First-principles data

VInAs2Cl2 [Amm2, #38] / PBE+D3(BJ) / volume: 25.0 Å³/atom
AlCo2Ti [P4/mmm, #123], +2% biaxial strain in the (110) plane / PBE / lattice constant a: 4.123 Å / lattice constant c: 2.988 Å / density: 6.303 g/cm³ / mean distance to the nearest neighbour: 2.546 Å / shortest distance from Co to its first shell of neighbours: 2.546 Å / longest distance from Co to its first shell of neighbours: 2.546 Å
Mo2W [P-3m1, #164], +3% uniaxial strain along [0001] / EAM (force field) / volume: 16.0 Å³/atom
ZnSnS2 [P-6m2, #187] / r²SCAN+rVV10 / mean electron mass: 0.77 m_e
Mo3SnS5Se3 [P3m1], -3% uniaxial strain along [11-20] / PET-OMAD-S+D3(BJ) (machine-learned potential) / energy relative to the unstrained cell: 9.311 meV/atom / uniaxial stress, positive in tension: -5.625 GPa
Ga2SeS [R3m] / PBEsol+D3(BJ) / volume: 22.2 Å³/atom
Mn3GaN [Pm-3m] / HSE03 / calculated band gap: 0.00 eV
face-centered cubic Pt / vdW-DF-cx / bulk modulus: 278 GPa; vs observed: bulk modulus = 275.3 GPa
TiAl2PbO6 [I-42m, #121], at 15 GPa / PBE / lattice constant a: 5.122 Å / lattice constant c: 7.354 Å / density: 6.972 g/cm³ / mean distance to the nearest neighbour: 1.949 Å / shortest distance from O to its first shell of neighbours: 1.838 Å / longest distance from O to its first shell of neighbours: 1.987 Å
FeCrAs2 [P-3m1, #164], +0.5% biaxial strain in the (0001) plane / MACE-MPA-0 (machine-learned potential) (remark: doubtful: it relaxed to a cell whose proportions differ from the given one's by over 8%) / energy relative to the unstrained cell: 0.124 meV/atom / mean in-plane stress, positive in tension: 0.259 GPa
ordered Cd0.75Hg0.25S [P3m1, #156] / r²SCAN / volume: 25.6 Å³/atom
VNbTa2O10 [Pm, #6], +1% biaxial strain in the (100) plane / r²SCAN (remark: doubtful) / mean electron mass: 3.00 m_e
AgK5Te3 [P-62m, #189] / SevenNet-l3i5 (machine-learned potential) / bulk modulus: 7 GPa
hexagonal MnPtGa [P63/mmc], no spin / PBE / lattice constant a: 4.325 Å / lattice constant c: 5.190 Å / density: 12.63 g/cm³ / mean distance to the nearest neighbour: 2.530 Å; vs observed: MnPtGa (P63/mmc): a = 4.328, c = 5.576 Å (diffraction)
Al2NiB6 [C2/m, #12] / PBE / density of states within about 0.2 eV of the Fermi level: 0.223 states/eV per atom
NbScMg2O6 [P4/mmm, #123] / r²SCAN+rVV10 (remark: doubtful) / hole mass (harmonic mean over directions): 1.749 m_e
Al3In2P2As3 [R3m, #160], at 2 GPa / LDA / calculated smallest direct gap: 0.994 eV
Cd3ZnS2Se2 [Pm], +1.5% uniaxial strain along [010] / PBE / calculated smallest direct gap: 0.625 eV
NbTi3 [Pm-3m, #221] / PBE / energy of formation: 0.08 eV/atom
RuTiTe [F-43m, #216], on the lattice of TiFeTe / PBEsol / bulk modulus: 279 GPa
Zr2SnBaO6 [Pmm2, #25], -1.2% biaxial strain in the (010) plane / r²SCAN / calculated smallest direct gap: 3.453 eV
CoCu [P-6m2] / MACE-MPA-0 (machine-learned potential) / energy of formation: 0.06 eV/atom
AuRbSe [Cmcm, #63], +4.5% biaxial strain in the (001) plane / PBEsol / calculated band gap: 1.63 eV
IrSe2 [P-3m1], +1.2% biaxial strain in the (0001) plane / PBE+D3(BJ) / density of states at the Fermi level: 0.643 states/eV per atom / mean Fermi velocity: 4.210 10⁵ m/s / energy relative to the unstrained cell: 3.497 meV/atom / mean in-plane stress, positive in tension: 2.439 GPa
MoWS2Te2, sheet, +2% biaxial strain in its plane / vdW-DF-cx / ionization energy: 5.18 eV
Ti2ZrBa3O9 [Pmm2, #25] / PET-OMat-S (machine-learned potential) / volume: 14.1 Å³/atom
Rb2ScAgCl6 [P4/mmm], +3% uniaxial strain along [110], other dimensions held / PBEsol / hole mass (harmonic mean over directions): 0.826 m_e / energy relative to the unstrained cell: 2.465 meV/atom / uniaxial stress, positive in tension: 1.031 GPa
Sr2SnTiO6 [Pmm2] / PBEsol / energy of formation: -2.79 eV/atom
Ni2Pd3Co [C2/m, #12] / LDA / volume: 12.4 Å³/atom
Hf2BaO5 [C2/m, #12] / PBEsol / volume: 14.7 Å³/atom
CrAgS2 [C2/m, #12], -1.2% biaxial strain in the (001) plane / PBEsol / longest distance from S to its first shell of neighbours: 2.343 Å / strain normal to the (001) plane: 1.376 %
Co5RuTaTi [Pmm2, #25] / PBEsol / volume: 11.7 Å³/atom